First-principles data

Mn_Zn in Cd2HgZnTe4 (space group P-42m, no. 111) (1 in 4) was studied in DFT-HSE06, where its calculated max. energy gap near E_F equals 1.207 eV, its calculated energy gap between occupied and unoccupied states equals 1.207 eV, its net μ_spin per cell equals 5 Bohr magnetons and its largest local spin magnetic moment μ_spin equals 4.459 Bohr magnetons.

Ti substituting for In (site 1 of 2) in InSb-IV (space group Cmcm) (1 in 12) was studied in PET-OMAD-S (machine-learned potential), where its energy of substitution equals 0.17 eV.

Within HISS, a (11-20)-oriented surface of InAl3BAs5 (space group R3m, no. 160) (7.9 Å film) (remark: doubtful: it includes the strain energy of another functional's geometry) is found to have a surface energy of 0.60 J m-2.

A (100)-oriented surface of FeCo5Ni2 (space group I4/mmm, no. 139) (5.2 Å film) was studied in WC, where its density of states within about 0.2 eV of the Fermi energy equals 1.522 states/eV per atom, its electron spin polarization in an energy window around E_F equals -76.83 % and its largest local spin magnetic moment μ_spin equals 2.976 Bohr magnetons.

Within PBEsol+DMFT, a (001)-oriented surface of FeCr2S4 (space group C2/m, no. 12) (5.1 Å film) is found to have a max. long-lived d moment (PM state) of 0.479 Bohr magnetons, a highest instantaneous on-site magnetic moment of the d electrons of 1.931 Bohr magnetons and a ratio of the quasiparticle effective mass to the band mass of 1.379.

Within HSE12s, the (100) surface of Ti5In2Sb (space group I4/mmm) (4.1 Å film) is found to have a work function φ of 4.12 eV.

O_N in NbO-type MoN (1 in 12) was studied in PBEsol+D3(BJ)-ATM, where its energy of substitution equals -2.37 eV.

Mg_La^0 (site 2 of 2) in MgLa2Y (space group I-4m2, no. 119) (36-atom cell, from the pure elements) was studied in DFT-PBEsol, where its E_form equals 0.06 eV.

Within SCAN+rVV10, Co2FeAl (space group Fm-3m, no. 225) is found to have a density of states within about 0.4 eV of the Fermi energy of 0.325 states/eV per atom, an electron spin polarization in an energy window around E_F of 23.60 % and a largest local spin magnetic moment μ_spin of 2.868 Bohr magnetons. In the lab, CoFe0.5Al0.5 (Pm-3m) shows an ordered moment of 2.68 μB (film, 10 nm, for Fe, 300 K, XMCD sum rules).

FrCrSe2 (space group R3m, no. 160) was studied in DFT-PBEsol (remark: without LO-TO splitting), where its highest-frequency Γ mode without LO–TO splitting equals 248 cm-1.

A (110)-oriented surface of FePdNi4 (space group C2/m, no. 12) (6.4 Å film) was studied in DFT (LDA), where its work function φ equals 4.72 eV.

The (10-10) surface of NbCo (space group P63/mmc) (4.3 Å film) was studied in DFT-PBEsol, where its net magnetic moment μ equals 0.49 μ_B/atom.

Si substituting for P in BaGaP2O8 (space group C2/m) (1 in 6) was studied in optB88-vdW, where its density of states within about 0.4 eV of the Fermi energy equals 0.741 states/eV per atom.

Cd2BiSbO6 (space group R3, no. 146) was studied in DFT-PBEsol, where its electron band mass equals 0.87 m0.

Within DFT-PBEsol, TaPt5 (space group C2/m, no. 12) is found to have a formation enthalpy of -0.54 eV atom⁻¹.

Within r2SCAN+rVV10, V_Hf^0 in Hf2ZrNi4Si4 (space group C2/m, no. 12) (33-atom cell, from the pure elements) (remark: doubtful: it includes the strain energy of another functional's geometry) is found to have an E_form of 4.41 eV.